Computed values

CaCu5-type YFe5 (P6/mmm), Lu substituting for Y, 1 in 6 | DFT (PBEsol) | density of states within about 0.4 eV of the Fermi energy 0.985 states/eV per atom | spin polarization P close to the Fermi level 1.30 % | cell spin magnetic moment 53.54 μ_B | highest spin magnetic moment among all atomic sites 2.017 μ_B
tetragonal Y5SnTe4 (I4/m), neutral Te monovacancy, 30-atom cell | DFT (LDA) | density of states within about 0.4 eV of the Fermi energy 0.516 states/eV per atom
orthorhombic Ti4N (Cmmm), F substituting for N, 1 in 6 | DFT (r2SCAN) | density of states within about 0.4 eV of the Fermi energy 0.723 states/eV per atom
Cu4ZnAl3 (Pmma) | hybrid DFT (HSE06) | density of states within about 0.4 eV of the Fermi energy 0.161 states/eV per atom
orthorhombic La3Pd (Cmcm), neutral La on the Pd site, 24-atom cell | r2SCAN+SOC | density of states within about 0.4 eV of the Fermi energy 1.225 states/eV per atom
cubic Hf4BN3 (Pm-3m) | optPBE-vdW | density of states within about 0.4 eV of the Fermi energy 0.279 states/eV per atom
orthorhombic TaPt (Pmma), neutral Pt monovacancy (site 1 of 2), 24-atom cell | GAM | density of states within about 0.4 eV of the Fermi energy 0.656 states/eV per atom
HfPd12In3 (P4/mmm), Pt substituting for Pd (site 2 of 5), 1 in 24 | hybrid DFT (HSE06) | density of states within about 0.4 eV of the Fermi energy 0.400 states/eV per atom
cubic IrSn2 (Fm-3m), Pd substituting for Sn, 1 in 16 | hybrid DFT (HSE06) | density of states within about 0.4 eV of the Fermi energy 0.397 states/eV per atom
Heusler NbCo2Al | HSE03 | density of states within about 0.4 eV of the Fermi energy 0.243 states/eV per atom | highest spin magnetic moment among all atomic sites 1.379 μ_B [experiment: ordered moment 0.67 μB (for Co)]
MnCo2InN (P2/m), Sn substituting for In, 1 in 6 | hybrid DFT (HSE06) (remark: not the ground state; doubtful: the cells may be in different spin or electronic states, so their differences needn't come from the stated change) | density of states within about 0.4 eV of the Fermi energy 0.165 states/eV per atom | spin polarization P close to the Fermi level 31.86 % | cell spin magnetic moment 37 μ_B
trigonal NbB2 (P-3m1), Ge substituting for Nb, 1 in 18 | SG4 | density of states within about 0.4 eV of the Fermi energy 0.330 states/eV per atom